Computed values

RPA@r2SCAN run on delta′-Ti2N in I41/amd finished: heat of formation = -1.29 eV atom⁻¹ [measured: Ti2N (P42/mnm): formation enthalpy = -1.373 eV/atom (handbook value quoted as experimental)]
HSEsol run on ZnRuTi2 in P4/mmm finished: atomic volume = 14.4 Å³/atom
optB88-vdW run on alpha-stannous selenide in Pnma, applied [010]–[100] shear of +2.25% (remark: without LO-TO splitting) finished: highest Γ-point phonon frequency = 174 cm⁻¹
DFT-HSE06 run on Hf2Ge in I4/mcm (remark: doubtful: it includes the strain energy of another functional's geometry) finished: heat of formation = -0.74 eV atom⁻¹
DFT-r2SCAN run on Be3Hg2S2Te3 in Imm2 finished: mass density = 6.163 g cm⁻³, mean nearest-neighbour distance = 2.425 Å, a-axis lattice constant = 3.959 Å, lattice constant b = 4.018 Å, lattice parameter c = 29.64 Å, average Be-site bond length (4 nearest neighbors) = 2.347 Å
optB88-vdW run on L12 TiNi3 in Pm-3m finished: K_0 = 194 GPa
DFT-PBEsol run on SnHgCuAgTe4 in I-4 (remark: without LO-TO splitting) finished: highest Γ-point phonon frequency = 180 cm⁻¹
MS1 run on Sn3Si7 in I-4m2, (001)-plane biaxial strain: -1% finished: atomic volume = 23.7 Å³/atom
DFT-r2SCAN run on Si in Ia-3, at 2 GPa (remark: without LO-TO splitting) finished: highest Γ-point phonon frequency = 477 cm⁻¹ [measured: Si (diamond cubic, Fd-3m) at ambient pressure: highest zone-centre phonon = 520.4 cm⁻¹ (Raman spectroscopy)]
DFT-r2SCAN run on ZnPtBa in P63/mmc, [11-20] axis strained uniaxially by +2% finished: atomic volume = 26.2 Å³/atom
DFT-HSE06 run on SrCu2O2 in I41/amd, +1% biaxial strain in the (001) plane finished: calculated band gap E_g = 3.28 eV [measured: unstrained SrCu2O2 (I41/amd): band gap = 3.3 eV]
DFT-PBEsol run on NiCuCo2Zr8 in P422 (remark: without LO-TO splitting) finished: highest Γ-point phonon frequency = 219 cm⁻¹
BLYP+U run on wolframite nickel tungsten oxide, (100)-plane biaxial strain: -1.5% (remark: not the ground state) finished: maximum atom-resolved spin moment = 1.773 μB [measured: unstrained NiWO4 (P2/c): ordered moment = 2.25 μB (single crystal, for Ni, single-crystal neutron diffraction)]
DFT-r2SCAN run on Al3InN2Sb2 in R3m finished: calculated band gap E_g = 0.00 eV
r2SCAN+D3(BJ)-ATM+SOC run on Ga2ZnAu2 in P-3m1 finished: atomic volume = 17.5 Å³/atom
MACE-MPA-0+D3(BJ) (machine-learned potential) run on Pt2HfO6 in P-31m finished: heat of formation = -1.59 eV atom⁻¹